First-principles data

1T-platinum diselenide [P-3m1] by PBE+D3(BJ) → volume per atom 19.8 Å3/atom [measured: volume = 20.18 Å³/atom (diffraction)]
palladium nickel germanide (PdNiGe2) [Pmc21] by SevenNet-l3i5 (machine-learned potential) → volume per atom 15.1 Å3/atom
iron chromium silicide (FeCrSi2) [P21] by MACE-MPA-0 (machine-learned potential) → volume per atom 11.8 Å3/atom
WMoC2S2 [Cm] by DFT (LDA) → volume per atom 11.9 Å3/atom
Si4GeC3 [P3m1] by DFT-PBE → volume per atom 13.6 Å3/atom
SnGeSi2O8 [P1] by rigid-ion Morse (force field) → volume per atom 16.6 Å3/atom
L11 PtAg [R-3m] by SevenNet-0 (machine-learned potential) → volume per atom 16.5 Å3/atom
Ta2HfNbCo6Ga2 [P3m1] by AM05 → volume per atom 12.9 Å3/atom
calcium nitride hydride [P-3m1] by DFT-PBEsol → volume per atom 15.8 Å3/atom [measured: Ca2NH (Fd-3m): volume = 16.28 Å³/atom (293 K, diffraction)]
In8AlGaP2As8 [Pm] by DFT-PBE → volume per atom 27.8 Å3/atom
indium gallium oxide (InGaO3) [R3c] by PET-MAD-S 1.6+D3(BJ) (machine-learned potential) → volume per atom 10.9 Å3/atom [measured: InGaO3 (P63/mmc): volume = 11.42 Å³/atom (diffraction)]
chalcopyrite silver indium selenide [I-42d] by SevenNet-0 (machine-learned potential) → volume per atom 29.1 Å3/atom [measured: volume = 27.27 Å³/atom (diffraction)]
TiGeSi [F222] by PET-OMat-S (machine-learned potential) → volume per atom 15.2 Å3/atom
NiAs-type nickel bismuthide by DFT-PBEsol → volume per atom 18.8 Å3/atom
TaCo2Al [P4/mmm] by DFT-PBEsol → volume per atom 12.5 Å3/atom
Li2MnO2F [Cc] by DFT-PBEsol → volume per atom 8.7 Å3/atom
Li3Mg [Fm-3m] by MEAM (force field) → volume per atom 20.4 Å3/atom
KO4Cl [Pnma] by PET-OMAD-S (machine-learned potential) → volume per atom 15.2 Å3/atom [measured: volume = 14.80 Å³/atom (120 K, diffraction)]
ordered GaTe0.5Se0.5 [R3m] by PET-MAD-S 1.6+D3(BJ) (machine-learned potential) → volume per atom 27.1 Å3/atom
PbSnSSe [R3m] by PET-OMat-S (machine-learned potential) → volume per atom 27.5 Å3/atom
Co-Al compound CoAl2 [P-3m1] by DFT-PBEsol → volume per atom 13.4 Å3/atom
BaHfSbBi [R3m] by DFT-PBE → volume per atom 33.4 Å3/atom
cesium manganese sulfide (Cs2MnS2) [Ibam] by MACE-MPA-0 (machine-learned potential) → volume per atom 34.2 Å3/atom [measured: volume = 33.54 Å³/atom (diffraction)]
YTaO4 [P21/c] by DFT-PBEsol → volume per atom 13.0 Å3/atom [measured: YTaO4 (P2/c): volume = 12.22 Å³/atom (diffraction)]